At the EAM (force field) level, Fe2PtNi in Cmmm (remark: without LO-TO splitting) shows an ω_max(Γ) of 270 cm⁻¹.
At the MACE-MPA-0 (machine-learned potential) level, WSiC2 in R3m, No. 160 (remark: without LO-TO splitting) shows an ω_max(Γ) of 699 cm⁻¹.
According to Stillinger-Weber (force field), zinc-blende GaN in F-43m, No. 216 (at 1.5 GPa) (remark: without LO-TO splitting) has an ω_max(Γ) of 872 cm⁻¹. As measured, GaN (F-43m) at ambient pressure has a highest zone-centre phonon of 552 cm⁻¹.
At the vdW-DF-cx level, YBr in P-3m1, No. 164 (remark: without LO-TO splitting) shows an ω_max(Γ) of 229 cm⁻¹.
At the PET-OMAD-S (machine-learned potential) level, ordered Al0.5Ga0.5P in P-4m2, No. 115 (-1.5% uniaxial strain along [110]) (remark: without LO-TO splitting) shows an ω_max(Γ) of 428 cm⁻¹.
According to SevenNet-l3i5 (machine-learned potential), SrHfP2 in R-3m, No. 166 (at 2 GPa) (remark: without LO-TO splitting) has an ω_max(Γ) of 309 cm⁻¹.
According to DFT (PBEsol), antifluorite Li2O (+3.6% biaxial strain in the (001) plane, other dimensions held) (remark: without LO-TO splitting) has an ω_max(Γ) of 534 cm⁻¹. Measurements on unstrained Li2O (antifluorite, Fm-3m) find a highest zone-centre phonon of 520 cm⁻¹ (powder, Raman spectroscopy).
At the PBE+D3(BJ) level, TiS2 in P-3m1 (+1.2% biaxial strain in the (0001) plane) (remark: without LO-TO splitting) shows an ω_max(Γ) of 372 cm⁻¹.
At the optB86b-vdW level, TiSi in Cmmm (remark: without LO-TO splitting) shows an ω_max(Γ) of 359 cm⁻¹.
According to DFT-LDA, B2 CoAl in Pm-3m, No. 221 (remark: without LO-TO splitting) has an ω_max(Γ) of 349 cm⁻¹.
At the GFN1-xTB (tight binding) level, AlB4N5 in R3m, No. 160 (remark: without LO-TO splitting) shows an ω_max(Γ) of 1129 cm⁻¹.
According to PET-OMat-S (machine-learned potential), Sn2FeNbO6 in Pmm2, No. 25 (remark: without LO-TO splitting) has an ω_max(Γ) of 820 cm⁻¹.
According to r2SCAN meta-GGA, ordered Hf0.5Ti0.5O2 in P-4m2, No. 115 (on the lattice of HfZrO4) (remark: without LO-TO splitting) has an ω_max(Γ) of 632 cm⁻¹.
According to DFT (PBEsol), AlSc3O6 in Cm (remark: without LO-TO splitting) has an ω_max(Γ) of 720 cm⁻¹.
At the PET-MAD-S 1.6 (machine-learned potential) level, Ca2Y2CBi2 in P-6m2, No. 187 (remark: without LO-TO splitting) shows an ω_max(Γ) of 428 cm⁻¹.
According to MACE-MPA-0 (machine-learned potential), ordered In0.5Ga0.5P0.5As0.5 in R3m, No. 160 (remark: without LO-TO splitting) has an ω_max(Γ) of 328 cm⁻¹.
According to rigid-ion Morse (force field), MgZn4O5 in I-4m2 (remark: without LO-TO splitting) has an ω_max(Γ) of 683 cm⁻¹.
According to DFT (PBE), Sr2CaMoO6 in Fm-3m, No. 225 (remark: without LO-TO splitting) has an ω_max(Γ) of 817 cm⁻¹.
At the MACE-MPA-0 (machine-learned potential) level, ordered HfSi0.5Ge0.5O4 in Pmmm, No. 47 (remark: without LO-TO splitting) shows an ω_max(Γ) of 887 cm⁻¹.
At the DFT (PBEsol) level, t-HfO2 (+1.5% shear strain between [001] and [100]) (remark: without LO-TO splitting) shows an ω_max(Γ) of 675 cm⁻¹. Measurements on unstrained HfO2 (P21/c) find a highest zone-centre phonon of 773 cm⁻¹ (Raman scattering).
According to SevenNet-l3i5 (machine-learned potential), Sr3SnTi2O9 in P4/mmm, No. 123 (remark: without LO-TO splitting) has an ω_max(Γ) of 761 cm⁻¹.
At the PET-OMat-S (machine-learned potential) level, TaTiN2 in P-6 (remark: without LO-TO splitting) shows an ω_max(Γ) of 686 cm⁻¹.
At the PET-OMat-S (machine-learned potential) level, CoSb2 in Pa-3, No. 205 (remark: without LO-TO splitting) shows an ω_max(Γ) of 200 cm⁻¹.
At the DFT (PBEsol) level, HfZrSe4 in I-4m2 (+1.5% uniaxial strain along [001]) (remark: without LO-TO splitting) shows an ω_max(Γ) of 207 cm⁻¹.